Computed values

## claudetite II (As2O3) [P21/c]
r²SCAN+rVV10 results
pressure derivative of the band gap: -182 meV/GPa
theoretical hydrostatic deformation potential of the gap (dE_g/dlnV): 3.35 eV
theoretical hydrostatic deformation potential of the lowest direct gap (dE/d ln V): 2.64 eV
K: 18.4 GPa
measured: bulk modulus 21 GPa (synchrotron powder diffraction in helium to 30 GPa)

## tetragonal Ir2ZrCa [P4/mmm, no. 123]
DFT-r2SCAN results
Zr quadrupolar coupling constant CQ (absolute value): 3.92 MHz
frequency of the uppermost Zr NQR line: 1.18 MHz